First-principles data

Crystal, Symmetry, Case, Theory, Remark, Result, experiment
ZrIrSb, F-43m, -1.2% biaxial strain in the (001) plane, mBJ, -, computed band gap 1.43 eV, unstrained ZrIrSb (F-43m): optical gap = 1.9 eV (diffuse reflectance)
WPtCu, P4/nmm, -2% biaxial strain in the (110) plane, MACE-MPA-0 (machine-learned potential), without LO-TO splitting, highest optical phonon frequency at Γ 221 cm-1, -